First-principles data

BaAu4In6 in P-6m2, Pb substituting for In (11-fold site), 1 in 18 by r2SCAN meta-GGA -> lattice parameter along the a axis 8.240 angstrom, unit-cell edge length c 4.455 angstrom, average bond length at the dopant site (11 nearest neighbors) 3.204 angstrom, volumetric strain based on volume per atom 1.233 %
orthorhombic Cu₂OCl₂ in Fddd, P-for-O substitution, 1 in 6 by r2SCAN meta-GGA -> lattice parameter along the a axis 7.516 angstrom, b-axis length 9.994 angstrom, unit-cell edge length c 9.873 angstrom, average bond length at the dopant site (4 nearest neighbors) 2.238 angstrom, volumetric strain based on volume per atom 4.303 %
rhombohedral Sb₄Te₃ in R-3m, Ru-for-Sb substitution (6-fold site), 1 in 16 by r2SCAN meta-GGA -> lattice parameter along the a axis 4.282 angstrom, unit-cell edge length c 42.74 angstrom, average bond length at the dopant site (6 nearest neighbors) 2.728 angstrom, volumetric strain based on volume per atom -3.091 %
monoclinic LaScNiS₃ in P2₁/m, P-for-S substitution (4-fold site), 1 in 12 by r2SCAN meta-GGA -> lattice parameter along the a axis 7.785 angstrom, b-axis length 3.785 angstrom, unit-cell edge length c 8.357 angstrom, average bond length at the dopant site (4 nearest neighbors) 2.330 angstrom, volumetric strain based on volume per atom 0.464 %
tetragonal La₆AlBi in P4/mmm, Sn-for-Al substitution, 1 in 4 by r2SCAN meta-GGA -> lattice parameter along the a axis 5.039 angstrom, unit-cell edge length c 10.08 angstrom, average bond length at the dopant site (12 nearest neighbors) 3.557 angstrom, volumetric strain based on volume per atom 0.371 %
rhombohedral Sc₃Ge₂ in R-3, Ta-for-Sc substitution (13-fold site), 1 in 18 by r2SCAN meta-GGA -> lattice parameter along the a axis 8.010 angstrom, unit-cell edge length c 16.72 angstrom, average bond length at the dopant site (13 nearest neighbors) 3.041 angstrom, volumetric strain based on volume per atom -1.304 %
Ti2MoGe6 in C222 by r2SCAN meta-GGA -> lattice parameter along the a axis 4.891 angstrom, b-axis length 8.491 angstrom, unit-cell edge length c 6.707 angstrom
triclinic AlZn₁₅S₁₀Te₆ in P1 by DFT (PBEsol) -> lattice parameter along the a axis 7.955 angstrom, b-axis length 7.955 angstrom, unit-cell edge length c 13.59 angstrom
monoclinic Sc₄CuTe in P2₁/m, I-for-Te substitution, 1 in 4 by r2SCAN meta-GGA -> lattice parameter along the a axis 5.797 angstrom, b-axis length 6.049 angstrom, unit-cell edge length c 8.051 angstrom, average bond length at the dopant site (9 nearest neighbors) 3.124 angstrom, volumetric strain based on volume per atom 0.805 %
Ba2NbN3 in C2/c by r2SCAN meta-GGA -> lattice parameter along the a axis 6.175 angstrom, b-axis length 11.82 angstrom, unit-cell edge length c 13.28 angstrom; vs observed: a = 6.132 Å (diffraction, on the paper's own axes)
trigonal Hf₃Ti₃Ge₂Si in P31m by r2SCAN meta-GGA -> lattice parameter along the a axis 6.999 angstrom, unit-cell edge length c 3.709 angstrom
rock-salt PbTe in Fm-3m by r2SCAN meta-GGA -> lattice parameter along the a axis 6.537 angstrom; vs observed: a = 6.462 Å (298 K)
hexagonal Bi₂Ge₃O₉ in P6₃/m, Nb-for-Ge substitution, 1 in 6 by r2SCAN+D3(BJ) -> lattice parameter along the a axis 7.077 angstrom, unit-cell edge length c 9.955 angstrom, average bond length at the dopant site (4 nearest neighbors) 1.866 angstrom, volumetric strain based on volume per atom 3.986 %
orthorhombic Ga₂NP in Pmc2₁ by HSE06 hybrid DFT -> lattice parameter along the a axis 3.512 angstrom, b-axis length 6.101 angstrom, unit-cell edge length c 5.757 angstrom, density 4.966 g/cm³, mean distance to the closest neighbouring atom 2.071 angstrom, smallest interatomic separation 1.973 angstrom
rock salt zirconium nitride in Fm-3m, vanadium-for-Zr substitution, 3.7% V by r2SCAN meta-GGA -> lattice parameter along the a axis 4.575 angstrom, average bond length at the dopant site (6 nearest neighbors) 2.263 angstrom, volumetric strain based on volume per atom -0.873 %
cubic perovskite strontium metasilicate, Nb-for-Si substitution, 1 in 8 by r2SCAN meta-GGA -> lattice parameter along the a axis 3.714 angstrom, average bond length at the dopant site (6 nearest neighbors) 2.010 angstrom, volumetric strain based on volume per atom 4.679 %
Sc2C3N6 in R-3c, Ga substituting for C, 1 in 12 by HSE06 hybrid DFT -> lattice parameter along the a axis 5.997 angstrom, unit-cell edge length c 29.27 angstrom, average bond length at the dopant site (2 nearest neighbors) 1.721 angstrom, volumetric strain based on volume per atom 1.735 %
hexagonal ZrNi₆Si₄ in P-6m2 by r2SCAN meta-GGA -> lattice parameter along the a axis 6.521 angstrom, unit-cell edge length c 3.593 angstrom
monoclinic RbCrSnSe₄ in Pm, Bi-for-Sn substitution, 1 in 4 by r2SCAN meta-GGA -> lattice parameter along the a axis 6.589 angstrom, b-axis length 3.867 angstrom, unit-cell edge length c 8.553 angstrom, average bond length at the dopant site (6 nearest neighbors) 2.833 angstrom, volumetric strain based on volume per atom 1.180 %
W3SnS4Se4 in Pm, Cl substituting for S (site 1 of 4), 1 in 8 by r2SCAN+D3(BJ) -> lattice parameter along the a axis 5.985 angstrom, b-axis length 3.322 angstrom, unit-cell edge length c 12.46 angstrom, average bond length at the dopant site (3 nearest neighbors) 2.515 angstrom, volumetric strain based on volume per atom -0.402 %
Ca3Au2Zn2Sb4 in P-3m1 by r2SCAN meta-GGA -> lattice parameter along the a axis 4.587 angstrom, unit-cell edge length c 15.55 angstrom
ilmenite lithium niobate, Ta-for-Li substitution, 1 in 8 by r2SCAN meta-GGA -> lattice parameter along the a axis 5.168 angstrom, unit-cell edge length c 14.44 angstrom, average bond length at the dopant site (6 nearest neighbors) 2.011 angstrom, volumetric strain based on volume per atom 1.214 %
Ti2TaCu6 in P6/mmm by r2SCAN meta-GGA -> lattice parameter along the a axis 7.313 angstrom, unit-cell edge length c 2.558 angstrom
brownmillerite barium indate, Se-for-O substitution (site 2 of 3), 1 in 20 by HSE06 hybrid DFT -> lattice parameter along the a axis 16.24 angstrom, b-axis length 6.389 angstrom, unit-cell edge length c 6.153 angstrom, average bond length at the dopant site (2 nearest neighbors) 2.518 angstrom, volumetric strain based on volume per atom 4.592 %
tetragonal Hf₃Si₂ in P4/mbm, Pd-for-Si substitution, 6.25% Pd by r2SCAN meta-GGA -> lattice parameter along the a axis 7.032 angstrom, unit-cell edge length c 3.648 angstrom, average bond length at the dopant site (9 nearest neighbors) 2.771 angstrom, volumetric strain based on volume per atom 0.559 %
antiferrodistortive strontium titanate by DFT (PBEsol) -> lattice parameter along the a axis 5.496 angstrom, unit-cell edge length c 7.816 angstrom; vs observed: a = 5.511, c = 7.796 Å (diffraction)
hexagonal KCdCO₃F in P-6c2, Ba-for-K substitution, 1 in 6 by r2SCAN meta-GGA -> lattice parameter along the a axis 5.145 angstrom, unit-cell edge length c 8.969 angstrom, average bond length at the dopant site (9 nearest neighbors) 2.780 angstrom, volumetric strain based on volume per atom 1.587 %
orthorhombic GaAl₃As₃Sb in Amm2, Sn-for-Al substitution (next to 2 As and 2 Sb), 1 in 12 by r2SCAN meta-GGA -> lattice parameter along the a axis 4.124 angstrom, b-axis length 8.303 angstrom, unit-cell edge length c 11.63 angstrom, average bond length at the dopant site (4 nearest neighbors) 2.693 angstrom, volumetric strain based on volume per atom 1.776 %
Nb4FeP in P4/mcc by r2SCAN meta-GGA -> lattice parameter along the a axis 6.091 angstrom, unit-cell edge length c 5.087 angstrom
monoclinic ScPdNiSi₃ in C2/m, In-for-Pd substitution, 1 in 8 by r2SCAN meta-GGA -> lattice parameter along the a axis 5.470 angstrom, b-axis length 5.468 angstrom, unit-cell edge length c 12.45 angstrom, average bond length at the dopant site (8 nearest neighbors) 2.667 angstrom, volumetric strain based on volume per atom 1.266 %
trigonal TiMoSiC₃ in P3m1, N-for-C substitution (site 1 of 6), 1 in 18 by r2SCAN meta-GGA -> lattice parameter along the a axis 3.218 angstrom, unit-cell edge length c 16.01 angstrom, average bond length at the dopant site (4 nearest neighbors) 1.932 angstrom, volumetric strain based on volume per atom -1.086 %
B20 PdAl, Cd-for-Al substitution, 1 in 16 by r2SCAN meta-GGA -> lattice parameter along the a axis 4.888 angstrom, average bond length at the dopant site (7 nearest neighbors) 2.718 angstrom, volumetric strain based on volume per atom 1.444 %